* MnCoSi4 (Cmce), (110) surface, no spin: DFT (r2SCAN) surface energy 1.79 J/m²
* PbPt2Te3 (P-3m1): r2SCAN+rVV10 formation energy -0.43 eV per atom
* Sr4Ta2O9 (P-3c1): r2SCAN with the gap of HSE06, with independent particles film's extinction coefficient k at 365 nm 0.00, film's refractive index n at 365 nm 1.97
* CaZn3BiSb2Te (P-3m1): DFT (r2SCAN) volume 28.7 Å³ per atom
* CdCl2 (P-3m1), (0001) surface: r2SCAN+rVV10 surface energy 0.10 J/m²
* Ti2Be2C3 (R-3m): DFT (r2SCAN) net magnetic moment 0.00 μB per atom
* Nb3In (P4/mmm): DFT (r2SCAN) volume 18.9 Å³ per atom [experiment: Nb3In (Pm-3n): volume 18.64 Å³/atom (diffraction)]
* cubic CsVF3: harmonic phonons (r2SCAN, with PBEsol+U's Born charges) lowest optical phonon at Γ (negative if imaginary) by r2SCAN 125 cm⁻¹, highest phonon at Γ without the LO shift by r2SCAN 355 cm⁻¹, lowest phonon among the waves that double the cell (negative if imaginary) by r2SCAN 77 cm⁻¹, most imaginary phonon (negative, or 0 if there is none) by r2SCAN 0 cm⁻¹, top of the phonon spectrum by r2SCAN 453 cm⁻¹, mean phonon frequency by r2SCAN 220 cm⁻¹